Computed values

Formula, Space group, Case, Theory, Result, lab value
O'3-NaNiO2, C2/m, -, DFT-PBE, unit-cell edge length a 5.468 Å; lattice parameter b 2.863 Å; c-axis length 5.616 Å, "a = 5.319, b = 2.845, c = 5.583 Å (Rietveld refinement of powder X-ray and neutron diffraction, on the paper's own axes)"
trigonal ZrSnS2Se2, P3m1, "arsenic atom occupying a sulfur lattice site (AsS) (site 1 of 2), 25% As substitution", PBE+D3(BJ), unit-cell edge length a 3.685 Å; c-axis length 12.18 Å; average distance from the impurity site to the 3 nearest atoms 2.811 Å; volume change per atom 0.915 %, -
Li16Nb2N8O, R-3, "Na substituting for Li (next to 5 Li and 4 N), 1 in 16", DFT-PBE, unit-cell edge length a 6.009 Å; c-axis length 25.82 Å; average distance from the impurity site to the 9 nearest atoms 2.463 Å; volume change per atom 4.099 %, -
cubic Ga4AsN3, P-43m, "lead atom occupying a gallium lattice site (PbGa), 1 in every 16 substituted", DFT-PBEsol, unit-cell edge length a 4.842 Å; average distance from the impurity site to the 4 nearest atoms 2.340 Å; volume change per atom 2.702 %, -
orthorhombic KCuZrS3, Cmcm, "cadmium atom occupying a copper lattice site (CdCu), 1 in every 6 substituted", DFT-PBE, unit-cell edge length a 3.770 Å; lattice parameter b 14.43 Å; c-axis length 9.922 Å; average distance from the impurity site to the 4 nearest atoms 2.478 Å; volume change per atom 1.980 %, -
MgZnF4, -, "(100) film, about 13 Å thick ({110} on the underlying tetragonal axes)", DFT-PBE, unit-cell edge length a 3.134 Å; lattice parameter b 6.725 Å; mean nearest-neighbor separation 1.998 Å; height difference Δz between the highest and lowest atoms 12.74 Å, -
trigonal ordered In0.5Ga0.25Al0.25O, P-3m1, "silicon atom occupying a gallium lattice site (SiGa), 1 in every 4 substituted", DFT-PBEsol, unit-cell edge length a 2.928 Å; c-axis length 13.15 Å; average distance from the impurity site to the 6 nearest atoms 1.833 Å; volume change per atom 0.064 %, -
rhombohedral ordered MnS0.5Te0.5, R3m, -, DFT-PBE, unit-cell edge length a 4.170 Å; c-axis length 21.08 Å; ρ 4.229 g/cm³; mean nearest-neighbor separation 2.496 Å; minimum interatomic distance 2.400 Å, -
trigonal ordered CdS0.5Se0.5, P3m1, -, DFT-r2SCAN, unit-cell edge length a 4.254 Å; c-axis length 13.87 Å, -
trigonal ordered ZnSe0.5S0.5, P3m1, -, DFT-r2SCAN, unit-cell edge length a 3.903 Å; c-axis length 12.82 Å, -
trigonal MoVS3Se, P3m1, "scandium atom occupying a vanadium lattice site (Sc_V), 1 in every 4 substituted", PBE+D3(BJ), unit-cell edge length a 3.209 Å; c-axis length 12.09 Å; average distance from the impurity site to the 6 nearest atoms 2.534 Å; volume change per atom 2.342 %, -
zinc-blende GaSb, -, -, DFT-PBEsol, unit-cell edge length a 6.114 Å, "a = 6.09 Å (cubic, single crystal)"
tetragonal BaIr2P2, I4/mmm, -, DFT-PBEsol, unit-cell edge length a 3.940 Å; c-axis length 12.56 Å, "a = 3.946, c = 12.572 Å (diffraction)"
tetragonal ordered Ge0.5Si2.5N4, I-4, -, DFT-PBEsol, unit-cell edge length a 6.502 Å; c-axis length 6.548 Å, -
orthorhombic Cd3SeTe2, Imm2, "antimony atom occupying a tellurium lattice site (SbTe), 10% Sb substitution", DFT-PBEsol, unit-cell edge length a 4.470 Å; lattice parameter b 13.49 Å; c-axis length 6.369 Å; average distance from the impurity site to the 4 nearest atoms 2.734 Å; volume change per atom -0.301 %, -
hexagonal PbTe, P63/mmc, -, DFT-r2SCAN, unit-cell edge length a 4.544 Å; c-axis length 7.929 Å; ρ 7.841 g/cm³; mean nearest-neighbor separation 3.288 Å; minimum interatomic distance 3.288 Å, PbTe (Fm-3m): density 8.16 g/cm³ (300 K)